Computed values

VCl (space group Fm3̄m, No. 225) by SCAN (remark: not the ground state) => E_form -0.27 eV/atom
Ca₃ZrCAs₂ (space group P6̄m2, No. 187) by PW91 (remark: doubtful) => density of states within about 0.2 eV of the Fermi energy 0.427 states/eV per atom
MnP-type tungsten phosphide, external pressure of 12 GPa by GGA-PBE => density of states within about 0.2 eV of the Fermi energy 0.396 states/eV per atom
molybdenum ditelluride, 2D slab, +1.2% in-plane biaxial strain by GGA-PBEsol => strain energy per atom 3.209 meV/atom, mean in-plane 2D stress (positive = tensile) 1.270 N/m
tetragonal lanthanum oxyfluoride by PBE+D3 => E_form -3.87 eV/atom [observed: LaOF (R-3m): formation enthalpy -1211 kJ/mol (powder, 298 K, oxide melt drop solution calorimetry)]
Si₂P₂O (space group Cmc2₁, No. 36), +1% biaxial strain parallel to (001) by GGA-PBE => average volume per atom 19.4 Å³/atom
HfVS3Se (space group P3m1) by rev-vdW-DF2 => largest single-site spin moment (m_max) 1.135 μB
In2AsN (space group P-4m2), -2% biaxial strain in the (001) plane by r²SCAN => strain energy per atom 5.788 meV/atom, mean in-plane stress (negative in compression) -1.999 GPa
P₂Se (space group I4₁/amd, No. 141) by PET-OMAD-S (machine-learned potential) => G_VRH 60.36 GPa, VRH-averaged elastic modulus E 147.4 GPa, elastic stiffness constant C11 142.5 GPa, elastic stiffness constant C12 28.63 GPa, elastic stiffness constant C13 62.80 GPa, elastic stiffness constant C33 242.4 GPa
Tl₂CsScF₆ (space group I4/m, No. 87), external pressure of 8 GPa by GGA-PBEsol (remark: doubtful) => directionally averaged hole effective mass (harmonic mean) 1.840 m_0
Ta₃CN₂ (space group Ima2, No. 46) by LDA => density of states within about 0.4 eV of the Fermi energy 0.218 states/eV per atom
TiSiC₂ (space group P3m1, No. 156), +1% biaxial strain parallel to (0001) by GGA-PBEsol => conduction-band effective mass 0.87 m_0